formula, symmetry, case, functional, remark, result, experiment
TaAu intermetallic, P4/nmm, -, rev-vdW-DF2, -, lowest optical-branch frequency at the BZ center (negative for an imaginary mode) 51.35 1/cm, -
copper chromium sulfide Cu2CrS4, P-42m, -, rVV10, -, K_0 32 GPa, -
Ga2NSb, Pmc21, +2.4% uniaxial strain along [100], PBEsol, -, volume per atom 18.7 Å³ per atom, -
sodium copper gallium fluoride Na2CuGaF6, C2/m, -, Hartree-Fock, -, calculated minimum vertical band gap 13.58 eV, -
MgScTiCSn, Pmmm, -, MACE-MPA-0 (machine-learned potential), -, ΔH_f -0.46 eV/atom, -
tricalcium tungstate (Ca3WO6), C2/m, -, r2SCAN, without LO-TO splitting, ω_max(Γ) 825 1/cm, "Ca3WO6 (P21/c): highest zone-centre phonon 811 cm⁻¹ (powder, Raman)"
Bi4Sb2Se3, P-3m1, -, rVV10, -, K_0 43 GPa, -
BiSb3Se6, Pm, -, rVV10, -, volume per atom 28.7 Å³ per atom, -
niobium gallium carbide MAX phase, P63/mmc, +1.2% biaxial strain in the (11-20) plane, PET-MAD-S 1.6 (machine-learned potential), -, lowest optical-branch frequency at the BZ center (negative for an imaginary mode) 74.79 1/cm, -
LaYIrPd intermetallic, F-43m, -, HSE06, doubtful: it includes the strain energy of another functional's geometry, ΔH_f -0.88 eV/atom, -
ordered CdSnAs0.5PSb0.5, C2, -, r2SCAN, without LO-TO splitting, ω_max(Γ) 313 1/cm, -
ScAl2CNO, R-3m, +1.5% uniaxial strain along [11-20], SevenNet-l3i5+D3(BJ) (machine-learned potential), -, volume per atom 11.1 Å³ per atom, -
B2 TiCo, Pm-3m, +1% biaxial strain in the (110) plane, r2SCAN+SOC, -, magnetization M 0.43 μB per atom, -
VPt3, Pm-3m, -, vdW-DF-cx, without LO-TO splitting, ω_max(Γ) 188 1/cm, -
B2NP, P3m1, +1.5% biaxial strain in the (11-20) plane, PBEsol on HSE06 bands + SOC, doubtful, "electron mobility (directional average, 300 K) 321.3 cm2/V·s; electron mobility at 300 K averaged over directions in the strained plane 349.5 cm2/V·s; electron mobility perpendicular to the strained plane at 300 K 264.7 cm2/V·s; hole mobility μ_h at 300 K (averaged over directions) 446.3 cm2/V·s; hole mobility μ_⊥ at 300 K (perpendicular to the strain plane) 777.7 cm2/V·s", -
SnGe5C2, Cmm2, at 4 GPa, PET-OMat-S (machine-learned potential), -, lowest optical-branch frequency at the BZ center (negative for an imaginary mode) 74.34 1/cm, -
In3GaNP2As, Pm, -, HSE03, -, calculated band gap E_g 0.00 eV, -
Be2AsN3, Cmc21, -, r2SCAN, -, K_0 202 GPa, -
Mo4InC2As, P-6m2, on the lattice of V4InC2As, PBEsol+DMFT, -, calculated band gap E_g 0.00 eV, -
ScNbCo4 intermetallic, F-43m, -1% biaxial strain in the (110) plane, rMS-RPBEl, -, density of states within about 0.2 eV of the Fermi energy 1.254 states/eV per atom; total energy per atom referenced to zero strain 3.198 meV per atom; direction-averaged in-plane stress σ_ip (positive for tension) -3.946 GPa, -
Sc2HfIr2 intermetallic, P-3m1, -, SCAN, -, volume per atom 19.3 Å³ per atom, -
V, Im-3m, -1.5% uniaxial strain along [111], r2SCAN+rVV10, "doubtful: the average over energy may be far from the value at the Fermi level itself, and can even change the other way", density of states within about 0.2 eV of the Fermi energy 1.666 states/eV per atom, -
Li4OBrI, I4mm, -, MACE-MPA-0 (machine-learned potential), -, volume per atom 18.1 Å³ per atom, -
calcium rhodium cobalt phosphide CaRhCoP2, I-4m2, -, SevenNet-0 (machine-learned potential), without LO-TO splitting, ω_max(Γ) 349 1/cm, -
Ca6Ge2O, Fm-3m, on the lattice of Ca6Sn2O, r2SCANh, -, calculated minimum vertical band gap 1.100 eV, -
SrPbCl2I2, P-1, -, DD-PBE0, -, calculated band gap E_g 4.49 eV, -
NiC2N2SeS, Cm, -, N12-SX, -, calculated band gap E_g 2.27 eV, -
Re2CoZn, P4mm, -, r2SCAN, -, lowest optical-branch frequency at the BZ center (negative for an imaginary mode) 135.4 1/cm, -
Ca4Pt2FeNiN2, I4/mmm, -, r2SCAN, -, magnetization M 0.20 μB per atom, -
NbAu5 intermetallic, Cmmm, -2.4% uniaxial strain along [001], TM, -, volume per atom 17.2 Å³ per atom, -
RhSn2 intermetallic, Fm-3m, -2% biaxial strain in the (001) plane, r2SCAN, -, mass density 8.997 g/cm³; average nearest-neighbour interatomic distance 2.733 angstrom; shortest bond length from Sn to its first coordination sphere 2.733 angstrom; longest Sn–neighbour distance in the first coordination sphere 2.733 angstrom; strain along the (001) plane normal 2.356 %, unstrained RhSn2 (CoGe2 type): density 9.39 g/cm³ (low-temperature form)
Al3BP3Sb, P3m1, at 2 GPa, PBEsol, without LO-TO splitting, ω_max(Γ) 537 1/cm, -